Computed values

DFT-r2SCAN run on cubic GaCoMn₂ (No. 216), +1.2% isotropic strain within the (001) plane finished: magnetic moment = 2.00 μB per atom; vs experimental value: unstrained GaCoMn2 (F-43m): saturation moment per atom = 0.5125 μB (polycrystal, 5 K, SQUID VSM magnetisation)
DFT-r2SCAN run on rhombohedral Mg₅Se₂Te₃ (No. 160) finished: formation energy = -1.20 eV per atom
DFT-PBEsol run on rhombohedral Zn₂Pb₃Se₂Te₃ (No. 160) (remark: without LO-TO splitting) finished: highest zone-center phonon = 188 cm⁻¹
PET-OMat-S (machine-learned potential) run on Ti3Mn2Fe (P4/mmm), +1.5% biaxial strain in the (001) plane finished: volume = 13.4 Å³ per atom
DFT-r2SCAN run on trigonal AlIn₃AsSb₃ (No. 156) finished: volume = 32.0 Å³ per atom
DFT-HSE06 run on hexagonal BaLiAs (No. 187) finished: theoretical band gap = 1.25 eV
PET-OMAD-S (machine-learned potential) run on hexagonal OsB₂ (No. 194) finished: lowest optical phonon at the zone centre (negative if imaginary) = 131.1 cm⁻¹
DFT-PBEsol run on Mn2Pt3 (I4/mmm) (remark: not the ground state) finished: density = 16.04 g/cm³, mean distance to the nearest neighbour = 2.641 Å, lattice constant a = 2.819 Å, lattice constant c = 18.11 Å, mean distance from the Mn site to its 12 nearest neighbours = 2.710 Å
DFT-PBEsol run on Pt2CuZn (I4/mmm) (remark: without LO-TO splitting) finished: highest zone-center phonon = 225 cm⁻¹
DFT-PBEsol run on cubic AlNaRbCsH₆ (No. 216) (remark: without LO-TO splitting) finished: highest zone-center phonon = 1443 cm⁻¹
DFT-r2SCAN run on trigonal Ru₂SrO₆ (No. 162), [11̄00]–[0001] shear strain: +0.75% finished: mean distance to the nearest neighbour = 1.995 Å, shortest distance from Sr to its first shell of neighbours = 2.524 Å, longest distance from Sr to its first shell of neighbours = 2.547 Å
DFT (LDA) run on orthorhombic ZnHgMg₂Te₄ (No. 25), +0.8% isotropic strain within the (100) plane finished: volume = 32.0 Å³ per atom
DFT-PBEsol run on α-Ta, +2% [001] uniaxial strain finished: density of states within about 0.2 eV of the Fermi level = 1.339 states/eV per atom, mean Fermi velocity = 5.985 10⁵ m/s, Drude plasma energy (mean over directions) = 9.014 eV, Drude plasma energy (in the basal plane) = 9.113 eV, Drude plasma energy (along c) = 8.811 eV, resistivity times mean free path, ρλ (mean over directions) = 4.171 10⁻¹⁶ Ω m²; vs experimental value: unstrained Ta (Im-3m): plasma energy = 6.2 eV
GW (G0W0 from LDA) run on trigonal Al₃InN₄ (No. 156) finished: theoretical band gap = 2.63 eV
SOGGA11 run on tetragonal Ge₂SiC (No. 115), under an applied pressure of 6 GPa finished: volume = 15.5 Å³ per atom
DFT-PBEsol run on tetragonal NiPd₂Sc₃ (No. 123) finished: volume = 16.7 Å³ per atom